L12 VCo₃ by DFT (PBEsol) => cell volume per atom 10.4 Å3/atom; vs expt.: VCo3 (P6/mmm): volume = 11.21 Å³/atom (diffraction)
rhombohedral Sn₂Mg₃S₄Se (R3m, No. 160) by DFT (PBEsol) => cell volume per atom 26.4 Å3/atom
HfZrMo2Si2 (Pmn21) by HSE06 hybrid DFT => cell volume per atom 16.5 Å3/atom
C16H8F6O6S2 (P-1), at 6 GPa by r2SCAN+D4 (remark: doubtful: the cell isn't fully relaxed) => cell volume per atom 9.0 Å3/atom; vs expt.: C16H8F6O6S2 (P-1) at ambient pressure: volume = 11.34 Å³/atom (100 K, diffraction)
tetragonal Pd₉CuSn₂ (P4/mmm, No. 123), uniaxial strain ∥ [110]: +2% by PET-OMat-S (machine-learned potential) => cell volume per atom 15.9 Å3/atom
L12 PtCu₃ by DFT-LDA => cell volume per atom 12.0 Å3/atom
hexagonal BaAl₂Ga₂O₇ (P6₃/m, No. 176), under 1.5 GPa pressure by r2SCAN+rVV10+SOC => cell volume per atom 12.0 Å3/atom
rhombohedral KCN (R3m, No. 160) by r2SCAN meta-GGA => cell volume per atom 19.2 Å3/atom
rhombohedral Sc₄PdNi₃ (R3̄m, No. 166), under biaxial strain of -2% in the (0001) plane by r2SCAN meta-GGA => cell volume per atom 15.9 Å3/atom
hexagonal Pd₂Ge₃ (P6₃/mmc, No. 194) by DFT (PBEsol) => cell volume per atom 17.3 Å3/atom
orthorhombic CaSO (Imm2, No. 44) by r2SCAN+D3(BJ)-ATM => cell volume per atom 17.9 Å3/atom
tetragonal CaIr₂In₂ (I4/mmm, No. 139) by vdW-DF-C09 => cell volume per atom 21.6 Å3/atom